Simulation summary

With DFT (PBEsol), we obtain for Ag2CdGeSe3Te in Cm (ε_[100] = -1%, uniaxial) a mean atomic volume of 26.9 Å³ per atom.
When UAsTe (P4/nmm) is measured, the volume is 25.36 Å³/atom (diffraction). Calculations on UAsTe in P4/nmm with SevenNet-l3i5 (machine-learned potential) yield a mean atomic volume of 25.1 Å³ per atom.
Calculations on Pt6GeSi2 in Fmmm (+0.8% biaxial strain in the (001) plane) with DFT (r2SCAN) yield a mean atomic volume of 16.0 Å³ per atom.
Measurements on C16H6N4O4 (P21) at ambient pressure find a volume of 10.83 Å³/atom (100 K, diffraction). Calculations on C16H6N4O4 in P2_1 (under 4.5 GPa pressure) with rVV10 (remark: doubtful: the cell isn't fully relaxed) yield a mean atomic volume of 9.0 Å³ per atom.
As measured, Al4C4Si (P63mc) at ambient pressure has a volume of 11.20 Å³/atom (298 K, diffraction). Calculations on Al4C4Si in P6_3mc (under 3 GPa pressure) with PET-OMAD-S+D3(BJ) (machine-learned potential) yield a mean atomic volume of 10.8 Å³ per atom.
Calculations on ZnAl2SnN4 in Pm (Pm order with 62% unlike pairs) with PET-OMat-S (machine-learned potential) yield a mean atomic volume of 12.2 Å³ per atom.
Calculations on α-NiMoO4 in C2/m (+0.8% biaxial strain in the (001) plane) with r2SCAN+rVV10 yield a mean atomic volume of 12.1 Å³ per atom.
Calculations on CdPb3Se4 in I4/mmm (under 6 GPa pressure) with hybrid DFT (HSE06) yield a mean atomic volume of 25.4 Å³ per atom.
Calculations on cubic Laves phase Al2Sc with DFT (PBEsol) yield a mean atomic volume of 17.8 Å³ per atom.
Calculations on Mg6Pb2SSe7 in Cm with DFT (PBEsol) (remark: doubtful: it relaxed to a cell whose proportions differ from the given one's by over 8%) yield a mean atomic volume of 22.1 Å³ per atom.
With DFT (PBEsol), we obtain for Co20Cu2FeMn in Amm2 (remark: doubtful) a mean atomic volume of 10.5 Å³ per atom.
Experimentally, CdTi2 (I4/mmm) has a volume of 18.36 Å³/atom (diffraction). Calculations on CdTi2 in P6_3/mmc with hybrid DFT (HSE06) yield a mean atomic volume of 18.5 Å³ per atom.
With rVV10, we obtain for ZrSn3SSe7 in P3m1 a mean atomic volume of 26.4 Å³ per atom.
With DFT (PBEsol), we obtain for LuSbY in P4/nmm a mean atomic volume of 26.3 Å³ per atom.
Calculations on GePdZr in Pnma with DFT (PBEsol) yield a mean atomic volume of 16.7 Å³ per atom.
Calculations on BiCsKMg2Sb in Aem2 with DFT (r2SCAN) yield a mean atomic volume of 36.0 Å³ per atom.
Calculations on C7Mo3Si4 in R3m with DFT (PBEsol) yield a mean atomic volume of 11.2 Å³ per atom.
Calculations on CaGaPbPt2 in P4/nmm with SOGGA yield a mean atomic volume of 20.4 Å³ per atom.
Calculations on Mg2HfIn in P4/mmm with HSEsol yield a mean atomic volume of 20.6 Å³ per atom.
With GFN1-xTB (tight binding), we obtain for WTiS2Se2 in P-6m2 (remark: doubtful: it relaxed to a cell whose proportions differ from the given one's by over 8%) a mean atomic volume of 17.7 Å³ per atom.
With hybrid DFT (HSE06), we obtain for Ir8Mn in I4/mmm a mean atomic volume of 14.0 Å³ per atom.
With SevenNet-0 (machine-learned potential), we obtain for Co2NiW in P4/mmm a mean atomic volume of 11.8 Å³ per atom.
Calculations on Ag3NbO4 in I-42m with DFT (PBEsol) yield a mean atomic volume of 15.8 Å³ per atom.
With PET-OMat-S (machine-learned potential), we obtain for Ca3PdPt2Sr in R3m (R3m configuration, 25% heteroatomic pairs) a mean atomic volume of 25.6 Å³ per atom.
Measurements on unstrained CuLaO3 (R-3c) find a volume of 11.54 Å³/atom (diffraction). With MACE-MPA-0 (machine-learned potential), we obtain for CuLaO3 in R-3c (+0.5% isotropic strain within the (0001) plane) a mean atomic volume of 11.9 Å³ per atom.
Calculations on Mo3Nb5 in P4/mmm (ε_[001] = -0.8%, uniaxial) with PET-MAD-S 1.6 (machine-learned potential) yield a mean atomic volume of 17.2 Å³ per atom.
With hybrid DFT (HSE06), we obtain for MoO12W3 in I4mm (+2% isotropic strain within the (110) plane) a mean atomic volume of 14.3 Å³ per atom.
With DFT (PBEsol), we obtain for LuHfIn in P4/nmm a mean atomic volume of 24.2 Å³ per atom.
Calculations on Co4Ga3InLa2 in P-4m2 (ε_[001] = +0.5%, uniaxial) with DFT (r2SCAN) yield a mean atomic volume of 17.7 Å³ per atom.
Calculations on NbW in P4/nmm with DFT (r2SCAN) yield a mean atomic volume of 16.8 Å³ per atom.
Calculations on AlGaTe2 in Cm (-3% isotropic strain within the (001) plane) with rVV10 yield a mean atomic volume of 30.6 Å³ per atom.
Calculations on double perovskite La2LiNbO6 with DFT (PBEsol) yield a mean atomic volume of 12.7 Å³ per atom.